DFT results

PET-OMat-S (machine-learned potential) gives SnPd2Ni2Ag (Imm2, orthorhombic) (remark: doubtful: the cell and its end members may not have kept one structure) an energy of mixing from AgNi4Sn and AgPd4Sn in the F-43m structure of -6.943 meV/atom.
PBEsol predicts that the Al2InP2Sb(11-20) surface (P3m1, trigonal) (4.1 Å thick layer) has a surface energy of 0.5 J/m2.
PBEsol predicts that Al3Ga2IrSc3 (P-62m, hexagonal) has a volume of 17 Å³/atom.
HSE06 predicts that a neutral Ti-on-Al antisite (site 2 of 2) in Al4TiGeO10 (Amm2) (48-atom cell) has a computed widest gap near the Fermi level of 3.409 eV, a computed gap between filled and empty levels of 1.611 eV, a net spin moment of the cell of 1 μB and a largest spin moment on one atom of 0.701 μB.
PBEsol predicts that the Cl_S defect in AgSO4 (P-1, triclinic) (sublattice concentration 1/6) has a substitution energy of 5.9 eV.
Hartree-Fock gives P substituting for S (site 4 of 4) in ZrSn3S8 (P-3m1) (1 in 24) a net spin moment of the cell of 1 μB and a largest spin moment on one atom of 0.389 μB.
PET-MAD-S 1.6 (machine-learned potential) predicts that Zn7Al (I4/mmm) has a volume of 15 Å³/atom.
PBEsol gives the CoLaSr(100) surface (Cmcm, orthorhombic) (7.8 Å thick layer) a density of states within about 0.2 eV of the Fermi level of 1.111 states/eV per atom, a spin polarisation near the Fermi level of 4.33 % and a largest spin moment on one atom of 0.533 μB.
LDA predicts that the (010) surface of LaYNiCu (Amm2) (7.5 Å film) (remark: doubtful: it includes the strain energy of another functional's geometry) has a surface energy of 1.3 J/m2.
r2SCAN predicts that the S_O defect (site 2 of 8) in ordered Sr0.75Ca0.25HfO3 (Pm, monoclinic) (sublattice concentration 1/24) has a lattice constant a of 5.728 Å, a lattice constant b of 8.387 Å, a lattice constant c of 5.760 Å, a mean distance from the doped site to its 2 nearest neighbours of 2.435 Å and a change in volume per atom of 3.062 %.
r2SCAN+rVV10 gives S substituting for N (next to 2 Hf, 2 Ta and 2 Zr) in HfZr3Ta2N6 (Cm) (1 in 18) a density of states within about 0.4 eV of the Fermi level of 0.339 states/eV per atom.
PBEsol gives PtCuZn3 (C2/c) a computed band gap of 0.0 eV.
LDA gives the CuKTe(11-20) surface (P-6m2, hexagonal) (15.4 Å thick layer) (remark: doubtful: it includes the strain energy of another functional's geometry) a surface energy of 0.5 J/m2.
r2SCAN+D3(BJ) gives Al2Se3 (P3m1, trigonal) a volume of 23 Å³/atom. In experiments on Al2Se3 (Cc), the volume is 24.63 Å³/atom (diffraction).
LDA predicts that the neutral F_i defect in IrK2F6 (P-3m1, trigonal) (simulation box of 27 atoms) has a net spin moment of the cell of 2 μB and a largest spin moment on one atom of 0.651 μB.
SCAN+rVV10 predicts that CdNaRbO2 (C2/c, monoclinic) has a mean electron effective mass of 0.33 m_e.